[r²SCAN] MnNi5Ga6 [Immm], biaxial ε_∥ = -2%, (001) plane (remark: not the ground state; doubtful: it relaxed to a cell whose proportions differ from the given one's by over 8%): computed band gap E_g = 0.00 eV
[r2SCAN+D3(BJ)] Hf3PtSe8 [P1], biaxial ε_∥ = -1%, (001) plane: computed band gap E_g = 0.52 eV
[PBEsol] VAu3 [Pm-3m]: N(E) within ~0.2 eV of E_F = 0.899 states/eV per atom, mean Fermi velocity ⟨v_F⟩ = 2.882 10⁵ m/s, spin polarisation near the Fermi level = 41.66 %, elastic stiffness constant C11 = 175.8 GPa, elastic stiffness constant C12 = 155.4 GPa, elastic stiffness constant C44 = 42.50 GPa
[sX-LDA] LuAlH6 [R-3m]: computed band gap E_g = 2.59 eV
[HSE06] ordered Mg0.5Cd0.5S0.5Se0.5 [R3m]: computed minimum direct energy gap = 2.193 eV, hole effective mass (harmonic mean over directions) = 0.471 m0
[LDA (VWN)] MnNiGe [P63/mmc], uudd state: maximum site-projected spin moment = 2.543 μB, relative total energy (ferromagnetic start = 0) = 26.05 meV per Mn atom
[r²SCAN] Cu2CoI4 [Fmm2], +2.25% biaxial strain in the (001) plane, other dimensions held: maximum site-projected spin moment = 2.410 μB, optical transition energy (median) = 5.391 eV, E_strained − E_unstrained = 4.317 meV atom⁻¹, ⟨σ_∥⟩ (tension positive) = 1.031 GPa
[HSE06] Co3Zn2B2 [Cmmm], ferromagnetic (remark: doubtful: the cell isn't fully relaxed): N(E) within ~0.4 eV of E_F = 0.174 states/eV per atom, spin polarisation near the Fermi level = 14.83 %, maximum site-projected spin moment = 1.868 μB
[rMS-RPBEl] ZrWCoSi2 [I-4m2], biaxial ε_∥ = +1.5%, (001) plane: magnetization M = 0.35 μB/atom
[HSE06] SnHg2Zn2S5 [C2221]: computed minimum direct energy gap = 1.446 eV
[PBEsol] Cs2TlGaCl6 [P4/mmm]: volume per atom = 30.2 Å³/atom
[r²SCAN] V4InAlC2 [P-6m2]: unit cell dimension a = 2.951 angstrom, lattice parameter c = 13.33 angstrom, D_calc = 6.108 g cm⁻³, mean nearest-neighbour (NN) spacing = 2.219 angstrom, d_min(C–first shell) = 2.015 angstrom, longest C bond length in the first coordination shell = 2.028 angstrom
[SevenNet-l3i5 (machine-learned potential)] Co3Pd8 [C2/m] (remark: without LO-TO splitting): highest Γ-point phonon frequency = 226 cm^-1
[WC] ordered RuSi0.5Ge0.5 [P3m1] (remark: doubtful: it includes the strain energy of another functional's geometry): E − E(P-3m1 ordering) = 8.040 meV atom⁻¹
[MACE-MPA-0 (machine-learned potential)] HfMoZr4N6 [Pm], [001] axis strained uniaxially by +1.2%: E_strained − E_unstrained = 1.309 meV atom⁻¹, uniaxial stress (tension positive) = 2.920 GPa
[r²SCAN] Sr2CaCl6 [C2/m]: enthalpy of formation = -2.73 eV/atom
[PBEsol] BaSrPBr [R3m]: lowest optical phonon frequency at Γ (imaginary shown as negative) = 67.47 cm^-1
[PBEsol] δ-WN, +4.5% strain along [0001], no Poisson relaxation: N(E) within ~0.2 eV of E_F = 0.553 states/eV per atom, mean Fermi velocity ⟨v_F⟩ = 6.863 10⁵ m/s, E_strained − E_unstrained = 41.36 meV atom⁻¹, uniaxial stress (tension positive) = 29.11 GPa
[MEAM (force field)] Pd5Cu3 [P4/mmm], +1.5% shear, axes [100] and [001]: E_strained − E_unstrained = 0.745 meV atom⁻¹, shear stress = 1.205 GPa
[r²SCAN] Hf6AlGaP [P-6]: volume per atom = 19.3 Å³/atom
[SevenNet-0 (machine-learned potential)] PbLaN [P4/nmm]: enthalpy of formation = -0.79 eV/atom
[PBEsol] ordered In0.5Al0.5P0.5As0.5 [Pmm2], under 3 GPa: unit cell dimension a = 4.016 angstrom, b-axis lattice constant = 4.043 angstrom, lattice parameter c = 5.689 angstrom, D_calc = 4.452 g cm⁻³, mean nearest-neighbour (NN) spacing = 2.418 angstrom, d_min(P–first shell) = 2.368 angstrom
[r²SCAN] Ti2Nb6C4AsP3 [Cm]: volume per atom = 13.5 Å³/atom
[r²SCAN] VN [I41md]: elastic stiffness constant C44 = 256.2 GPa, Poisson's ratio from the Hill-averaged bulk and shear moduli = 0.181, aggregate compressional wave velocity V_P = 10.82 km s⁻¹, transverse sound velocity v_t of the polycrystalline aggregate = 6.750 km s⁻¹, θ_D from elastic constants = 1084 K; vs experimental value: VN (B1, Fm-3m): Debye temperature 420 K (calorimetric, computed per mole of metal atoms only, low-temperature specific heat); VN (Fm-3m): Poisson's ratio 0.256 (film, VRH average of measured elastic constants)